DFT results

1. ordered PbSe<sub>0.25</sub>Te<sub>0.75</sub> in P4/mmm, No. 123, Te-site Sb (Sb<sub>Te</sub>) (site 2 of 2), Sb doping level: 16.7%: DFT-r2SCAN calculated maximum gap around the Fermi energy 0.297 eV, calculated electronic gap between occupied and empty levels 0.000 eV
2. intermetallic LiAu<sub>3</sub> in Pm-3m, No. 221, (111) surface plane, d<sub>slab</sub> = 6.9 Å: MS2 (remark: doubtful) D(E) averaged from about 0.2 eV below to about 0.2 eV above E<sub>F</sub> 0.383 states/eV per atom
3. AsP, neutral As-on-P antisite (site 3 of 3) in a sheet, 36-atom cell: DFT-PBEsol thickness t measured between outermost atomic centres 2.480 angstrom, average displacement of first-nearest-neighbor atoms away from the defect site 0.056 angstrom, maximum host-atom displacement 0.117 angstrom
4. intermetallic CoCu<sub>2</sub>, (0001)-oriented film, t<sub>film</sub> ≈ 13 Å, surface ∥ parent {111}_cubic, outermost Cu → Mg: DFT (LDA) D(E) averaged from about 0.2 eV below to about 0.2 eV above E<sub>F</sub> 0.852 states/eV per atom, spin polarization ratio near the Fermi energy -41.45 %, maximum atom-resolved spin moment 1.303 μB
5. Sb<sub>2</sub>Te<sub>3</sub> in R-3m, No. 166, two-dimensional (2D) nanosheet, 1L: DFT-r2SCAN calculated E<sub>gap</sub> 1.0 eV; vs experiment: bulk Sb2Te3 (R-3m): band gap = 0.28 eV
6. GeC<sub>5</sub> in P3m1, No. 156: HSE03 calculated E<sub>gap</sub> 1.7 eV
7. Bi<sub>2</sub>O<sub>2</sub>S in I4/mmm, No. 139, (100) surface plane, d<sub>slab</sub> = 7.6 Å: PBE+D3(BJ) (remark: doubtful: it includes the strain energy of another functional's geometry) surface energy γ 0.8 J/m^2
8. 1T-FeCl<sub>2</sub> in P-3m1, No. 164, two-dimensional (2D) nanosheet, 1L: DFT (LDA) WF 5.3 eV
9. ordered PdGe<sub>0.5</sub>Si<sub>0.5</sub> in Pmn2<sub>1</sub>, No. 31: DFT-PBEsol lattice constant a 3.474 angstrom, lattice parameter b 5.689 angstrom, unit cell dimension c 6.156 angstrom, ρ<sub>calc</sub> 8.559 g/cm3, avg. NN distance r<sub>NN</sub> 2.462 angstrom, shortest interatomic contact 2.425 angstrom
10. intermetallic La<sub>3</sub>Sc in Imm2, No. 44: PET-OMAD-S (machine-learned potential) volume per atom 31 A^3/atom
11. ordered Sn<sub>0.5</sub>Ge<sub>0.5</sub>O<sub>2</sub> in I4<sub>1</sub>md, No. 109, (110) surface plane, d<sub>slab</sub> = 9.2 Å: DFT-PBE electron affinity χ 6.5 eV
12. In<sub>3</sub>AsSb<sub>2</sub> in Cm, No. 8, neutral vacancy on the Sb sublattice (V<sub>Sb</sub>), 30-atom supercell, elemental reference states: DFT-r2SCAN (remark: doubtful) E<sub>form</sub> 2.6 eV
13. Sn<sub>2</sub>GeSeTe<sub>2</sub> in P2<sub>1</sub>/m, No. 11, (010) surface plane, d<sub>slab</sub> = 4.3 Å: DFT-PBE avg. NN distance r<sub>NN</sub> 2.790 angstrom, slab thickness between the outermost nuclei 2.349 angstrom, shortest interatomic contact 2.575 angstrom
14. FeB-type HfSi in Pnma, (100) surface, 6.9 Å film: DFT-PBE D(E) averaged from about 0.2 eV below to about 0.2 eV above E<sub>F</sub> 0.488 states/eV per atom
15. Pb4TeSe3 in Pm-3m: DFT-PBEsol ρ<sub>calc</sub> 8.316 g/cm3, avg. NN distance r<sub>NN</sub> 3.100 angstrom, lattice constant a 6.199 angstrom, avg. distance from Se to its 6 NNs 3.100 angstrom, avg. distance from Te to its 6 NNs 3.100 angstrom
16. WSSe in Cm, sheet, 1 layer: rev-vdW-DF2 calculated E<sub>gap</sub> 1.7 eV; vs experiment: WSSe (P3m1): optical gap = 1.84 eV (film, 1 layer, photoluminescence band centre)
17. tiemannite (HgSe), (110) surface plane, d<sub>slab</sub> = 4.3 Å: DFT-r2SCAN electron affinity χ 4.2 eV
18. SnPtS<sub>2</sub>Te<sub>2</sub> in P3m1, No. 156: PBE+D3(BJ) D(E) averaged from about 0.4 eV below to about 0.4 eV above E<sub>F</sub> 0.376 states/eV per atom
19. barium cadmium antimonide BaCd<sub>2</sub>Sb<sub>2</sub> in P-3m1, No. 164, (10-11) surface plane, d<sub>slab</sub> = 3.7 Å: DFT-PBEsol calculated E<sub>gap</sub> 0.6 eV
20. lautite (CuAsS), (001) surface plane, d<sub>slab</sub> = 5.4 Å: PBE+D4 calculated E<sub>gap</sub> 0.0 eV
21. theta-CuGa<sub>2</sub>: DFT-PBE D(E) averaged from about 0.4 eV below to about 0.4 eV above E<sub>F</sub> 0.255 states/eV per atom
22. Li2CaSiO4 in I-42m, (100) surface, 12.6 Å film: HSE06@PBE (remark: doubtful: the cell may not be fully relaxed) calculated min. direct gap 5.554 eV
23. Ga2AlPAs2 in Imm2, neutral Ga-on-Al antisite, 30-atom cell, from the pure elements: PW91 (remark: doubtful: it includes the strain energy of another functional's geometry) E<sub>form</sub> 0.4 eV
24. Ta in Im-3m, No. 229, (110) surface plane, d<sub>slab</sub> = 7.0 Å: DFT (LDA) (remark: doubtful: it includes the strain energy of another functional's geometry) surface energy γ 2.7 J/m^2; vs experiment: Ta (bcc, Im-3m): mean surface energy = 2.9 J/m² (best value, extrapolated to 0 K)
25. thenardite (Na<sub>2</sub>SO<sub>4</sub>) in Fddd, No. 70, (010) surface plane, d<sub>slab</sub> = 4.9 Å: DFT-PBEsol calculated E<sub>gap</sub> 4.6 eV
26. lithium iron phosphide LiFeP in P4/nmm, No. 129: DFT-PBE lattice constant a 3.691 angstrom, unit cell dimension c 5.862 angstrom; vs experiment: a = 3.698 Å (tetragonal 111-type, 300 K, powder XRD)
27. wurtzite LiI, (10-10) surface plane, d<sub>slab</sub> = 11.9 Å: DFT-HSE06 calculated min. direct gap 5.372 eV; vs experiment: LiI (P63mc): optical gap = 6.12 eV (film, exciton spectrum)
28. Al<sub>2</sub>PBi in R-3m, No. 166, Al-site Hf (Hf<sub>Al</sub>), 12.5% Hf-doped, under -1.2% (0001) epitaxial strain: LDA (VWN) D(E) averaged from about 0.4 eV below to about 0.4 eV above E<sub>F</sub> 0.468 states/eV per atom
29. Au3Cu in P4/mmm, Co substituting for Cu, 1 in 8: DFT-PBEsol ΔE<sub>sub</sub> 0.9 eV
30. lithium tantalum niobium oxide Li<sub>2</sub>TaNbO<sub>6</sub> in R3, No. 146: HSE06@PBE calculated maximum gap around the Fermi energy 5.464 eV, calculated electronic gap between occupied and empty levels 5.464 eV
31. lanthanum zinc germanide La<sub>2</sub>Zn<sub>6</sub>Ge<sub>3</sub> in P-62m, No. 189: PET-OMat-S (machine-learned potential) E<sub>f</sub> -0.5 eV per atom
32. intermetallic CuAl<sub>2</sub> in Cmmm, No. 65, neutral vacancy on the Cu sublattice (V<sub>Cu</sub>), 36-atom simulation cell, Cu-rich chemical potentials: DFT-PBEsol E<sub>form</sub> 0.8 eV